chalcopyrite copper thiogallate, -2% strain applied along the [110] axis by DFT-LDA -> energy relative to the unstrained cell 2.568 meV/atom, uniaxial stress, positive in tension -2.268 GPa
Ba3Pb2S8Sr (C2) by DFT (r2SCAN) -> mean distance from the Pb site to its 4 nearest neighbours 2.513 Å
Gd3MoO6 (R-3) by DFT (r2SCAN) -> largest spin moment on one atom 6.774 μB
NbW (Amm2) by hybrid DFT (HSE06) -> calculated band gap 0.00 eV
Br2HgI2Zr2 (C2/m) by hybrid DFT (HSE06) (remark: doubtful: it relaxed to a cell whose proportions differ from the given one's by over 8%) -> calculated band gap 1.05 eV
AlEuGe2In (P3m1) by WC -> magnetic moment 1.38 μB/atom
Ge8PbSn3 (P3m1), -1.5% equibiaxial strain in (11-20) by DFT (PBEsol) -> lowest optical phonon at the zone centre (negative if imaginary) 22.58 cm⁻¹
Ba2CaSrTe4 (Cmmm) by r2SCAN+D3(BJ) -> hole mass (harmonic mean over directions) 0.385 m_e, energy of mixing from Ba3CaTe4 and Sr3CaTe4 in the Cmmm structure 29.14 meV/atom
GaNiV (I4mm) by DFT (r2SCAN) -> resistivity from phonons at 300 K (in the basal plane) 26.25 μΩ cm, resistivity from phonons at 300 K (along c) 17.85 μΩ cm, electron-phonon coupling constant λ 0.371, electrons' mean free path at 300 K 7.910 nm
alpha-V2O5 (Pmmn) by rev-vdW-DF2 -> volume 12.8 Å³/atom [experiment: volume 12.65 Å³/atom (diffraction)]
rock-salt titanium(III) nitride, +2.4% equibiaxial strain in (111), other strain components zero by hybrid DFT (HSE06) -> density of states within about 0.2 eV of the Fermi level 0.342 states/eV per atom, mean Fermi velocity 8.740 10⁵ m/s, energy relative to the unstrained cell 24.03 meV/atom, mean in-plane stress, positive in tension 16.25 GPa
Al3PtSi2Y3 (P-62m) by hybrid DFT (HSE06) -> lowest optical phonon at the zone centre (negative if imaginary) 110.5 cm⁻¹